First-principles data

Formula & Space group & System & Method & Remark & Result & measured \\
\hline
ordered Si$_{0.5}$Ge$_{0.5}$O$_2$ & P222$_1$, No. 17 & periodic 4/4 multilayer & DFT (PBEsol) & - & atomic volume 15.5 Å³/atom & - \\
Ni$_2$SnTe$_2$ & - & freestanding sheet, 2L, parallel orientation, Te eclipsing Te & HSE06+D3(BJ) & - & computed energy band gap 0.00 eV & - \\
CuNi & P$\bar{3}$m1, No. 164 & periodic 2/2 multilayer & DFT (PBEsol) & - & total magnetic moment per atom 0.18 μB/atom & - \\
Nb$_3$Co & Pm$\bar{3}$n, No. 223 & - & DFT-LDA & doubtful: it includes the strain energy of another functional's geometry & formation enthalpy -0.06 eV per atom & - \\
SnTe2 & P-3m1 & - & HSE06+D3(BJ) & - & computed energy band gap 0.00 eV & - \\
TaAsP & Cm, No. 8 & - & DFT (PBEsol) & - & formation enthalpy -0.63 eV per atom & - \\
Au$_6$CuPdIn$_2$ & P3m1, No. 156 & periodic 2/2 multilayer & DFT (r2SCAN) & - & formation enthalpy -0.08 eV per atom & - \\
PtRhCo$_8$ & P4/m, No. 83 & periodic 1/1 multilayer & DFT (PBEsol) & - & atomic volume 11.3 Å³/atom & - \\
YCd$_3$ & Fm$\bar{3}$m, No. 225 & - & HISS & - & atomic volume 22.9 Å³/atom & volume 25.45 Å³/atom (diffraction) \\
zinc metastannate & - & freestanding sheet & HSE12s & doubtful & EA 5.96 eV & - \\
delafossite copper aluminum oxide & R$\bar{3}$m, No. 166 & - & AM05 & doubtful & direction-averaged hole mass m$_h$ (harmonic mean) 2.370 m_e & hole mass 0.6 m_e (delafossite 3R, single crystal, in the basal plane, 300 K, ARPES) \\
YBiO$_3$ & P3m1, No. 156 & periodic 1/1 multilayer & DFT (r2SCAN) & - & Debye characteristic temperature from elastic data 317.2 K & - \\
Pt$_2$AgGa & P4/mmm, No. 123 & - & MACE-MPA-0 (machine-learned potential) & - & stiffness matrix element C44 50.92 GPa; ν$_H$ 0.368; speed of sound (longitudinal, polycrystalline) 3.755 km s⁻¹; speed of sound (shear waves, polycrystal) 1.715 km s⁻¹; Debye characteristic temperature from elastic data 229.4 K & - \\
Ni2SnSb & Amm2 & - & DFT (r2SCAN) & - & lattice parameter along the a axis 3.925 Å; b-axis length 3.508 Å; cell parameter along the c axis 9.518 Å; density ρ 9.068 g cm⁻³; mean NN distance 2.581 Å; average nearest-neighbor distance around Sn (CN = 7) 2.701 Å & - \\
SrCo$_2$Ga & Pmmn, No. 59 & - & MACE-MPA-0 (machine-learned potential) & - & isotropic shear modulus μ (Hill approximation) 20.86 GPa; isotropic Young's modulus in the Voigt–Reuss–Hill (VRH) scheme 54.67 GPa; maximum zone-centre phonon frequency ω$_{max}$ of the modelled cell 276.6 cm-1; ν$_H$ 0.310; speed of sound (longitudinal, polycrystalline) 3.674 km s⁻¹; speed of sound (shear waves, polycrystal) 1.926 km s⁻¹ & - \\
W$_2$HfVS$_8$ & Pma2, No. 28 & periodic 2/2 multilayer & TASK & doubtful: the average over energy may be far from the value at the Fermi level itself, and can even change the other way & mean density of states in a window of roughly ±0.4 eV centred on E$_F$ 0.404 states/eV per atom & - \\
Pd$_2$CuNiIn$_4$Bi$_2$ & P3m1, No. 156 & periodic 2/2 multilayer & DFT (PBEsol) & - & mean density of states in a window of roughly ±0.4 eV centred on E$_F$ 0.446 states/eV per atom & - \\
Hf$_4$In & Immm, No. 71 & - & PET-OMat-S (machine-learned potential) & - & bulk elastic modulus 99 GPa & - \\
Mn2FeIr2CoAlGa & P-4m2 & 2 + 2 superlattice & hybrid DFT (HSE06) & - & computed energy band gap 0.00 eV & - \\
NbRuO$_4$ & Cmmm, No. 65 & periodic 1/1 multilayer & DFT-LDA & - & atomic volume 10.8 Å³/atom & - \\
La$_2$TaNbO$_8$ & Cm, No. 8 & periodic 1/1 multilayer & MACE-MPA-0 (machine-learned potential) & - & formation enthalpy -3.33 eV per atom & - \\
In$_4$HgSeTe$_2$ & P2/m, No. 10 & - & PET-MAD-S 1.6 (machine-learned potential) & - & bulk elastic modulus 38 GPa & - \\
Ti$_3$Pb & Pm$\bar{3}$n, No. 223 & - & MACE-MPA-0 (machine-learned potential) & - & isotropic shear modulus μ (Hill approximation) 38.28 GPa; isotropic Young's modulus in the Voigt–Reuss–Hill (VRH) scheme 102.5 GPa; stiffness matrix element C11 177.2 GPa; stiffness matrix element C12 70.51 GPa; stiffness matrix element C44 30.57 GPa; maximum zone-centre phonon frequency ω$_{max}$ of the modelled cell 299.1 cm-1 & - \\
BaMgCoGa$_2$ & P4/mmm, No. 123 & - & HISS & - & mean density of states in a window of roughly ±0.4 eV centred on E$_F$ 0.431 states/eV per atom & - \\